Calculated properties

Q: What does HSE06 give for TlSn2Br5 (space group I4/mcm)?
A: The theoretical band gap is 2.98 eV.

Task: estimate the r2SCAN, calibrated result for CsFeO2 (space group P63mc, No. 186) (element: Fe).
Answer: isomer shift of ⁵⁷Fe 0.35 mm/s

Q: What does r2SCAN+D4 give for CuNbBr5Cl (space group P1, No. 1)?
A: The energy of formation is -0.93 eV per atom.

Task: estimate the r2SCAN+rVV10 result for Re3Te4Br (space group P-1, No. 2).
Answer: energy of formation -0.24 eV per atom

Measurements on Cs2Te (Pnma) find a band gap of 3.3 eV.
Q: What does r2SCAN give for Cs2Te (cesium telluride) (space group Cmcm, No. 63)?
A: The theoretical band gap is 1.66 eV.

Q: What does r2SCAN give for tetragonal MnFeAs (space group P4/nmm, No. 129)?
A: The energy of formation is -0.29 eV per atom.

Q: What does r2SCAN give for Co5Pd (space group P-3m1, No. 164)?
A: The volume is 11.6 Å³ per atom.

Task: estimate the r2SCAN+rVV10 result for OsSi (osmium monosilicide) (space group Pm-3m, No. 221).
Answer: shear modulus 147 GPa and Young's modulus 383 GPa

Task: estimate the r2SCAN+rVV10 with independent particles and HSE06's gap result for Pd3BrCl5 (space group P-1, No. 2) (gap: HSE06, wavelength: 2000, thickness: 500).
Answer: electronic permittivity by independent particles 4.77

Task: estimate the r2SCAN+rVV10 result for LaLuS3 (space group Cmcm, No. 63).
Answer: energy to give off solid S 2.95 eV per atom and mass that the first step gives off as S 2.8 %

Task: estimate the r2SCAN result for Ti2ZnB2 (space group Cmmm).
Answer: net moment 0.00 μB per atom

In the lab, CrN (Fm-3m) shows a formation enthalpy of -117 kJ/mol (298 K).
Task: estimate the r2SCAN result for CrN (space group P-3m1).
Answer: energy of formation -0.54 eV per atom

Task: estimate the an optimally tuned hybrid with spin-orbit coupling result for vacancy-ordered double perovskite Rb2SnBr6 (space group Fm-3m).
Answer: theoretical band gap 3.27 eV

Q: What does r2SCAN give for beta-MoGe2 (space group I4/mmm)?
A: The energy of formation is -0.10 eV per atom.

Q: What does PBE give for HgF2 (mercuric fluoride) (space group I4/mcm, No. 140)?
A: The net moment is 0.00 μB per atom.

Task: estimate the r2SCAN+D4 result for C3HS5Br (space group P1, No. 1).
Answer: energy of formation 0.17 eV per atom

Q: What does r2SCAN+rVV10 give for Zr3MnN (space group Cmcm, No. 63)?
A: The energy of formation is -0.88 eV per atom.

Experimentally, La4O4Se3 (Amm2) has a volume of 21.02 Å³/atom (298 K, diffraction).
Task: estimate the r2SCAN+rVV10 result for La4O4Se3 (space group C2/m, No. 12).
Answer: volume 20.8 Å³ per atom

When LaWN3 (R3c) is measured, the band gap is 1.2 eV (powder).
Q: What does HSE06 give for LaWN3 (space group Pna21)?
A: The theoretical band gap is 1.52 eV.

Q: What does r2SCAN+rVV10 give for Na2Pb2Se3 (space group C2/c)?
A: The energy above competing phases is 62 meV/atom.

Task: estimate the r2SCAN+rVV10 result for SiAsTe3 (space group P2/m, No. 10).
Answer: energy of formation -0.01 eV per atom

Measurements on CdCrO4 (Cmcm) find a volume of 14.29 Å³/atom (diffraction).
Task: estimate the PBE result for CdCrO4 (space group Cmcm).
Answer: volume 15.1 Å³ per atom

Task: estimate the r2SCAN+rVV10 result for K3CuCl5 (space group C2/c, No. 15).
Answer: volume 26.0 Å³ per atom

Task: estimate the r2SCAN+rVV10 result for PtAg3 (space group R-3m, No. 166).
Answer: energy of formation -0.04 eV per atom